Q: What does r2SCAN give for hexagonal IrB3 in P6_3/mmc?
A: The volume is 9 Å³ per atom.

Q: What does r2SCAN give for Y2CoAl4Ge2 in I4/mmm?
A: The volume is 18 Å³ per atom.

In the lab, RhNb (P4/mmm) shows a volume of 15.38 Å³/atom (diffraction).
Q: What does r2SCAN give for tetragonal RhNb in P4/mmm?
A: The volume is 16 Å³ per atom.

Q: What does r2SCAN give for tetragonal Ti5Si4 in P4_12_12?
A: The volume is 15 Å³ per atom.

Experimentally, CrB2 (P6/mmm) has a volume of 7.82 Å³/atom (diffraction).
Q: What does r2SCAN give for CrB2 in R-3m?
A: The volume is 8 Å³ per atom.

Q: What does r2SCAN give for triclinic Ti7Fe13O30 in P1?
A: The volume is 10 Å³ per atom.

Measurements on MgO (Fm-3m) find a volume of 9.34 Å³/atom (300 K, diffraction).
Q: What does r2SCAN+rVV10 give for cubic MgO (magnesium oxide) in Fm-3m?
A: The volume is 9 Å³ per atom.

Task: estimate the r2SCAN result for ScAl3N4 in Amm2.
Answer: volume 11 Å³ per atom

Q: What does r2SCAN give for orthorhombic WMg3N4 in Pmn2_1?
A: The volume is 13 Å³ per atom.

Task: estimate the HSE06 result for rhombohedral VY3O6 in R-3.
Answer: volume 14 Å³ per atom

Task: estimate the r2SCAN result for Sc2Re2B2C in C2/m.
Answer: volume 13 Å³ per atom

Task: estimate the HSEsol result for tetragonal ordered ZnTe0.5Se0.5 in P-4m2.
Answer: volume 25 Å³ per atom